Transverse speed of sound, by material and method

Bi2O2Se (I4/mmm). Calculations give 1.772 km/s with PET-OMAD-S (machine-learned potential), 1.898 km/s with PBEsol and 1.683 km/s with r2SCAN. Measurements give 1637 m/s, or 1.637 km/s.

andalusite (Al2SiO5). Calculations give 5.58 km/s with r2SCAN. In the lab it is 5.651 km/s (andalusite, single crystal, Voigt average from single-crystal constants, Brillouin scattering), 5.65 km/s (Voigt average of Brillouin elastic constants of Vaughan and Weidner), 5.572 km/s (andalusite, single crystal, Reuss average of single-crystal stiffnesses, Brillouin scattering) and 5.611 km/s (andalusite, single crystal, 298 K, Hill average from single-crystal elastic constants, Brillouin scattering).

cubic perovskite SrTiO3. Calculations give 4.893 km/s with r2SCAN, 4.674 km/s with PBE and 4.864 km/s with LDA. Experiment gives 4.77 km/s (perovskite, isotropic aggregate), 4.78 km/s (perovskite structure, polycrystal) and 4.778 km/s (perovskite, 298 K, Hill average of single-crystal elastic constants, ultrasonic pulse).

bismuthinite (Bi2S3) (Pnma). Calculations give 1.67 km/s with r²SCAN+rVV10. Experiment gives 1.6 km/s.

AlTi4N3 (P63/mmc). Calculations give 5.83 km/s with r2SCAN. Measurements give 5201 m/s, or 5.201 km/s (413 MAX phase).

double hexagonal close-packed Pr. Calculations give 1.58 km/s with r2SCAN. Experiment gives 1.4 km/s.

cinnabar (HgS) (P3221). Calculations give 1.215 km/s with r2SCAN, 1.34 km/s with r²SCAN+rVV10 and 1.305 km/s with PBEsol. Measurements give 1.27 km/s (cinnabar).

alpha-SnSe (Pnma). Calculations give 1.8 km/s with r²SCAN+rVV10. In the lab it is 1250 m/s, or 1.25 km/s (ultrasonic pulse echo).